DFT results

1. copper fluoride CuF2 (space group Pbca, No. 61), uniaxial strain ∥ [100]: -1%: r2SCAN+D3(BJ) atomic volume 10.8 A^3/atom; vs experiment: unstrained CuF2 (P21/c): volume 11.57 Å³/atom (diffraction)
2. TiNbSi4 (space group Amm2): LDA atomic volume 14.0 A^3/atom
3. Ag, uniaxial strain ∥ [001]: -1%: SCC-DFTB (tight binding) atomic volume 19.3 A^3/atom; vs experiment: unstrained Ag (Fm-3m): volume 17.06 Å³/atom (diffraction)
4. Pt2Ni2GeSi3 (space group Pm), -0.8% biaxial strain in the (100) plane: PBE atomic volume 14.1 A^3/atom
5. hafnium zirconium molybdenum oxide Hf2ZrMoO8 (space group Amm2, No. 38): PBE atomic volume 11.0 A^3/atom
6. copper iron vanadium oxide CuFeV2O7 (space group C2, No. 5), +2.4% (010) biaxial strain: PBEsol atomic volume 11.9 A^3/atom
7. HfTaO4 (space group I41/a): PBE atomic volume 11.2 A^3/atom
8. palladium mercury cobalt oxide Pd2HgCoO4 (space group C2/m, No. 12): MACE-MPA-0 (machine-learned potential) atomic volume 13.5 A^3/atom